r²SCAN run on monoclinic Nb₆C₅, +2.4% biaxial strain in the (001) plane finished: calculated bandgap energy = 0.00 eV [experiment: unstrained Nb6C5 (phase not stated): band gap 0 eV (a metal, no gap)]
SevenNet-0 (machine-learned potential) run on AgBiO₂ in R-3m, rhombohedral finished: mean atomic volume = 19.0 Å3/atom
r²SCAN run on MgCd2CuS4 in P3m1 finished: ΔE_f = -0.81 eV per atom
HSE06 run on cadmium iodide, 2D sheet finished: electron affinity χ = 3.61 eV
PET-OMat-S (machine-learned potential) run on Ni₂NCl in P-4m2, tetragonal (remark: without LO-TO splitting) finished: highest optical phonon frequency at Γ = 650 cm⁻¹
PBE run on Sc₆AlN₇ in R-3m, rhombohedral finished: ΔE_f = -1.79 eV per atom
PBE run on Al₄TeSeP₂ in Fmm2, orthorhombic, at 3 GPa finished: DOS within ~0.2 eV of E_F = 0.327 states/eV per atom
HSE06+D3(BJ) run on Cs₆OBr₄ in R-3c, rhombohedral, +1.6% biaxial strain in the (0001) plane, other dimensions held finished: calculated smallest valence-to-conduction band gap at the same k-point = 2.846 eV
PET-OMAD-S+D3(BJ) (machine-learned potential) run on Ge2S3Se in P3m1 finished: Hill shear modulus = 29.18 GPa, Hill-averaged Young's modulus = 72.94 GPa, elastic stiffness constant C11 = 149.1 GPa, elastic stiffness constant C12 = 51.51 GPa, elastic stiffness constant C13 = 18.59 GPa, elastic stiffness constant C33 = 46.21 GPa
PBEsol run on LaAuCdCu in F-43m, cubic finished: ΔE_f = -0.37 eV per atom
r²SCAN+rVV10 run on D022 vanadium trialuminide, +1.2% biaxial strain in the (001) plane finished: DOS within ~0.2 eV of E_F = 0.218 states/eV per atom, average band velocity magnitude at E_F = 1.998 10⁵ m/s, elastic strain energy = 4.079 meV atom⁻¹, mean in-plane stress σ_∥ (positive = tensile) = 3.752 GPa
HSE06@PBE run on MgZn₇Se₈ in Pm, monoclinic finished: calculated smallest valence-to-conduction band gap at the same k-point = 2.492 eV
LDA run on Y5Ga2N7 in R3m finished: average electron effective mass = 0.18 m_0
LAK run on cubic PbTiO3 in Pm-3m, started as Pm-3m (remark: doubtful: it includes the strain energy of another functional's geometry) finished: ΔE_f = -2.63 eV per atom [experiment: PbTiO3 (macedonite, P4mm): formation enthalpy -1198.7 kJ/mol (298.15 K)]
PBE run on HfWO₅ in Pmn2₁, orthorhombic, -3.6% uniaxial strain along [100] finished: maximum first-shell bond length around tungsten = 2.177 angstrom, mean transverse normal strain = 1.112 %
r²SCAN run on In₆PAs₅ in Cm, monoclinic finished: shortest As–neighbor distance in the first coordination shell = 2.632 angstrom, maximum first-shell bond length around arsenic = 2.650 angstrom
PBE+U run on Na₂Co₂C₃O₉ in Amm2, orthorhombic finished: largest atomic spin magnetic moment = 2.700 Bohr magnetons
PBEsol0 run on hexagonal cadmium telluride in P6₃mc, hexagonal finished: calculated smallest valence-to-conduction band gap at the same k-point = 2.255 eV [experiment: CdTe (P63mc): band gap 1.47 eV (film, UV-Vis absorption)]
MACE-MPA-0 (machine-learned potential) run on Hg₂SSe in R3m, rhombohedral, on the lattice of Cd2SSe (remark: without LO-TO splitting) finished: highest optical phonon frequency at Γ = 230 cm⁻¹
PBEsol run on FeCo₅ in P2/m, monoclinic, +3.6% shear strain between [010] and [001] finished: DOS within ~0.2 eV of E_F = 1.054 states/eV per atom, spin polarization P close to the Fermi level = -65.15 %, largest atomic spin magnetic moment = 2.438 Bohr magnetons, elastic strain energy = 3.868 meV atom⁻¹, τ_shear = 3.241 GPa
PBE+rVV10L run on Pb₂TiMnO₆ in P4/mmm, tetragonal finished: net spin moment = 0.30 μB/atom
PBEsol run on fluorite-type niobium dihydride finished: frequency of the lowest Γ-point optical mode (negative values denote imaginary frequencies) = 1127 cm⁻¹
PBEsol+D3(BJ) run on Cu₂ZnO₄ in I4₁/amd, tetragonal, +2% biaxial strain in the (110) plane finished: calculated bandgap energy = 0.30 eV
PBE+U run on NaFeVO4 in Cmcm finished: largest atomic spin magnetic moment = 3.730 Bohr magnetons